[r2SCAN] Ca3PdGe3 [C2/m]: magnetic moment per atom = 0.00 μB per atom
[r2SCAN] Tb2(CN2)3 [C2/m, #12]: D_calc = 5.13 g/cc, energy relative to the most stable decomposition products = -231 meV atom⁻¹
[HSE06+D3] NaBiGeTe3 [P3m1, #156]: volume = 28.7 Å3/atom
[r2SCAN] Ruddlesden-Popper Ca3Ru2O7 (remark: the magnetic order is undecided): magnetic moment per atom = 0.33 μB per atom
[r2SCAN] monoclinic NdNbO4: electron polaron level depth (E_CBM − ε_pol) = 1.60 eV, stabilization energy due to electron self-trapping = 0.62 eV
[G0W0 from r2SCAN] RuSeS [P213, #198], start: r²SCAN: minimum direct gap from r²SCAN-based G₀W₀ = 1.31 eV, r2SCAN-based G0W0 direct–fundamental gap difference = 0.31 eV
[r2SCAN] TiSn9O20 [C2/m, #12], (010) surface: E_surf = 1.26 J m⁻²
[r2SCAN] NaBiTi2O6 [R3]: electron polaron level depth (E_CBM − ε_pol) = 0.93 eV, stabilization energy due to electron self-trapping = 0.35 eV, energy gain from electron self-localization on a metal or metalloid atom = 0.35 eV
[RPBE] Ta4CN [C2/m]: DFT (RPBE) adsorption energy for H* = -0.94 eV, adsorption energy of OH calculated with the RPBE functional = -1.322 eV, RPBE adsorption energy of H relative to that of OH = 0.39 eV
[r2SCAN] PrVO4 [I41/amd]: D_calc = 4.77 g/cc, energy relative to the most stable decomposition products = -257 meV atom⁻¹ [lab value: density 4820 kg/m³]
[r2SCAN] CaS2O7 [P21/c, #14], (001) surface: E_surf = 0.30 J m⁻²
[r2SCAN+D4] HgAs [P-3m1, #164]: magnetic moment per atom = 0.00 μB per atom
[r2SCAN+U+rVV10] Ni3O4 [Cmmm]: ΔEf = -1.04 eV/atom
[r2SCAN+U] VO [Pmmn, #59], (010) surface, on: cation: O adsorption energy at a metal or metalloid cation site = -0.76 eV
[r2SCAN] TiNbRe2 [Fm-3m, #225]: D_calc = 13.65 g/cc, energy relative to the most stable decomposition products = -13 meV atom⁻¹, cohesive energy (E_coh) = 6.99 eV/atom, DOS at the Fermi level = 0.49 per eV per atom
[a fit to the RPA's screening (on r2SCAN's bands)] ordered Ga0.75Al0.25N [Cm, #8]: inverse screening length = 1.42 Å⁻¹
[r2SCAN+U, quasi-harmonic to first order] MgMnF6 [R-3]: average linear thermal expansion coefficient at 300 K (r2SCAN+U) = 24.1 10⁻⁶/K, Grüneisen γ (r²SCAN+U, 300 K) = 0.68, thermal pressure coefficient (∂P/∂T)_V at 300 K (r2SCAN+U) = 1.86 MPa/K, coefficient of linear thermal expansion (CLTE) in the a direction at 300 K calculated with r²SCAN+U = 34.8 10⁻⁶/K, lattice thermal expansion coefficient (1/b)(db/dT) at 300 K from r2SCAN with a Hubbard U correction = 34.8 10⁻⁶/K, c-axis thermal expansion coefficient at 300 K (r2SCAN+U) = 2.8 10⁻⁶/K
[r2SCAN+rVV10] Zn3Te2Se [Cc, #9]: volume = 26.1 Å3/atom
[HSE06] Ca6Si2O [P21/c, #14]: computed band-gap energy = 0.77 eV
[r2SCAN+rVV10] Pd4Te3Cl4 [P-1, #2], (011) surface: electron affinity (semilocal DFT) = 5.30 eV, depth of the valence band maximum below the vacuum level in semilocal DFT = 6.03 eV
[r2SCAN+rVV10] BaBS3 [P1]: ΔEf = -1.29 eV/atom
[DD-r2SCANH with spin-orbit coupling] ordered Mg0.75Zn0.25Te [P-43m, #215]: computed band-gap energy = 3.11 eV
[r2SCAN] olivine Cd2GeO4, (121) surface: E_surf = 0.99 J m⁻²
[r2SCAN] CuAu2 [I4/mmm, #139]: D_calc = 16.27 g/cc, energy relative to the most stable decomposition products = -5 meV atom⁻¹, cohesive energy (E_coh) = 3.63 eV/atom, DOS at the Fermi level = 0.28 per eV per atom
[r2SCAN+rVV10] Zr3Ge [P42/n], (211) surface: E_surf = 2.10 J m⁻²
[r2SCAN] Ag2ZrTeO6 [R-3, #148], (01-15) surface: E_surf = 1.13 J m⁻²
[r2SCAN] cubic Laves phase LaAl2 [Fd-3m, #227]: modulus of elasticity in shear = 48 GPa, E-modulus = 118 GPa
[r2SCAN] YMoN3 [C2/c], (22-1) surface: E_surf = 1.31 J m⁻²
[a hydrogen-like model (on r2SCAN+rVV10's band mass)] Cu2InAlTe4 [I-4], Cd on In's site (remark: a hydrogen-like estimate): acceptor ionization energy = 0.05 eV, deepest defect level measured from the nearest band edge = 0.05 eV
[r2SCAN] Cu2MgSiSe4 [I-42m, #121]: magnetic moment per atom = 0.00 μB per atom
[r2SCAN+rVV10] Tl [P63/mmc, #194], (11-22) surface: work function Φ = 3.70 eV [lab value: Tl (P63/mmc): work function 3.84 eV (compiled value for the polycrystalline element)]
[r2SCAN] Pt5ZnSi [P4/mmm], (111) surface: work function Φ = 5.14 eV